DFT results

When RuYF6 in R-3m (on the lattice of RuAuF6) is calculated with r²SCAN, the density of states within about 0.2 eV of the Fermi level is 0.692 states/eV per atom and the spin polarisation near the Fermi level is -100 %. We ran r²SCAN on aluminum monotelluride in C2/m, no. 12 (on the lattice of GaTe) (remark: doubtful) and found that its mean electron effective mass is 0.46 electron masses. We ran r²SCAN on LaBiIn2O6 in Pmn21 and found that its volume is 13.9 Å³ per atom. We ran PET-OMat-S (machine-learned potential) on InAlMn2 in P4/mmm, no. 123 and found that its volume is 15.4 Å³ per atom. When HgCu5 in Cmmm, no. 65 is calculated with r²SCAN, the bulk modulus is 141 GPa. When WCo6Al5 in Cmmm (spins ferromagnetic) is calculated with r²SCAN, the density of states within about 0.4 eV of the Fermi level is 0.379 states/eV per atom, the spin polarisation near the Fermi level is 47.23 % and the largest spin moment on one atom is 0.773 μB. When MoVNb3C5 in Cm, no. 8 is calculated with GGA-PBEsol, the formation energy is -0.45 eV per atom. When gallium(II) sulfide in R-3m, no. 166 is calculated with rev-vdW-DF2, the volume is 21.8 Å³ per atom. As measured, GaS (P63/mmc) has a volume of 21.57 Å³/atom (diffraction). We ran GGA-PBEsol on Ag2AuPdSi6 in P2, no. 3 and found that its formation energy is 0.08 eV per atom. We ran HSE06+D3(BJ) on Hf5Se9Te in P3m1, no. 156 (-2% biaxial strain in the (0001) plane) and found that its density of states within about 0.4 eV of the Fermi level is 0.121 states/eV per atom. We ran GGA-PBEsol on delta-Ni3Nb (-1% uniaxial strain along [100]) and found that its density of states within about 0.2 eV of the Fermi level is 0.646 states/eV per atom, its energy relative to the unstrained cell is 1.188 meV/atom and its uniaxial stress, positive in tension is -3.119 GPa. We ran SOGGA on GeTe2 in I-42d and found that its volume is 30.5 Å³ per atom. When Ni4BGe in P4/mmm is calculated with HSE06, the volume is 11.1 Å³ per atom. When Al2Co8MoW in P3m1, no. 156 is calculated with GGA-PBEsol, the net magnetic moment is 0.15 μB per atom. We ran GGA-PBEsol on In2Tl2Al3Bi7 in R3m and found that its volume is 36.0 Å³ per atom. We ran RPA@r²SCAN on In2Pd2AgNi in P3m1, no. 156 (remark: doubtful: it includes the strain energy of another functional's geometry) and found that its formation energy is -0.35 eV per atom. When Al4Ag in R-3m, no. 166 (-2.4% uniaxial strain along [1-100]) is calculated with HISS, the theoretical band gap is 0.00 eV. We ran MACE-MPA-0 (machine-learned potential) on Sr4Hg5La in P4/mmm and found that its shear modulus (Hill average) is 17.59 GPa, its Young's modulus (Hill average) is 44.30 GPa, its elastic constant C11 is 50.52 GPa, its elastic constant C12 is 21.52 GPa, its elastic constant C13 is 20.40 GPa and its elastic constant C33 is 50.67 GPa. When Nb5S2 in I4/mmm is calculated with rVV10 (remark: without LO-TO splitting), the highest zone-center phonon frequency is 297 cm⁻¹. We ran r²SCAN+rVV10 on MgGe5O6 in P4mm, no. 99 (at 3 GPa) and found that its mean electron effective mass is 0.41 electron masses. When SnNi7 in P-6m2, no. 187 is calculated with r²SCAN (remark: doubtful: it includes the strain energy of another functional's geometry), the formation energy is 0.02 eV per atom. When Cd6Na3Rb3AsP5 in P31m, no. 157 is calculated with HSE06, the theoretical smallest direct gap is 0.941 eV and the hole mass (harmonic mean over directions) is 0.159 m_e. When high-temperature cubic SnNi3 (at 4 GPa) is calculated with HSE06, the theoretical band gap is 0.00 eV. Experiment gives SnNi3 (P63/mmc) at ambient pressure a band gap of 0 eV (metallic, no gap). When Ni2La2O5 in Pbam, no. 55 is calculated with OFR2, the density of states within about 0.4 eV of the Fermi level is 0.368 states/eV per atom.